DFT results

MS2 gives Cs2AlGaS4 in C2 a theoretical VBM–CBM gap of 3.77 eV. GFN1-xTB (tight binding) gives Ga4SbP3 in P-43m an incompressibility of 67 GPa. DFT (PBEsol) gives Na2IrO3 in C2/m, #12 (+2.4% uniaxial strain along [010], other dimensions held) an avg. NN distance rNN of 2.121 Å, a shortest center-to-vertex distance in the Ir coordination polyhedron of 2.035 Å and a longest Ir bond length in the first coordination shell of 2.051 Å. rigid-ion Morse (force field) predicts that CoZnO2 in P3m1 (P3m1 order with 50% unlike pairs) has a V/N of 11.8 Å^3/atom. MS2 predicts that FeNiB2 in I4_1md, #109 (remark: doubtful: it includes the strain energy of another functional's geometry) has an energy difference ΔE with respect to the I-4m2 ordered configuration of 2.586 meV/atom. SevenNet-l3i5 (machine-learned potential) predicts that GaBAsSb in R3m, #160 has a V/N of 20.8 Å^3/atom. MS2 gives Sr2HfSnO6 in P4/mcc, #124 (remark: doubtful: it includes the strain energy of another functional's geometry) an E_form of -3.02 eV atom⁻¹. DFT (PBEsol) gives fcc Ca (-3% uniaxial strain along [001], other dimensions held) a theoretical VBM–CBM gap of 0.00 eV. In experiments on unstrained Ca (Fm-3m), the band gap is 0 eV (a metal, no gap). DFT-LDA predicts that Sc2O3 in R-3c, #167 (at 15 GPa) has a V/N of 10.5 Å^3/atom. Experimentally, Sc2O3 (Ia-3) at ambient pressure has a volume of 11.92 Å³/atom (diffraction). MACE-MPA-0 (machine-learned potential) gives BaSrHfTaO6 in F-43m a lowest zone-center optical phonon frequency (negative if imaginary) of -56.23 1/cm. GLLB-SC gives a 2D slab of Hf3S4Se2 (+1.5% biaxial strain in its plane) a theoretical minimum direct energy gap of 2.358 eV. SevenNet-0 (machine-learned potential) gives Mg5Cd2O7 in C2/m an incompressibility of 143 GPa. r2SCAN meta-GGA gives TaNb2VO10 in Pm, #6 (+1.2% uniaxial strain along [010]) a theoretical minimum direct energy gap of 1.905 eV. PET-OMAD-S (machine-learned potential) gives Ga2AlAs3 in Imm2, #44 (+1% uniaxial strain along [010]) a V/N of 22.9 Å^3/atom. DFT (PBE) predicts that Sc4Fe2InAl in Pmmm, #47 has a D_calc of 4.965 g/cc, an avg. NN distance rNN of 2.787 Å, a length of lattice vector a of 3.217 Å, a lattice parameter b of 6.434 Å, a cell parameter along the c axis of 7.002 Å and a Fe-site bond length averaged over the 8 nearest neighbours of 2.712 Å. DFT (PBEsol) predicts that MgBi in P-6m2 (-1% biaxial strain in the (0001) plane) has a length of lattice vector a of 3.610 Å, a cell parameter along the c axis of 4.689 Å, a D_calc of 7.318 g/cc, an avg. NN distance rNN of 3.137 Å, a shortest center-to-vertex distance in the Bi coordination polyhedron of 3.137 Å and a longest Bi bond length in the first coordination shell of 3.137 Å.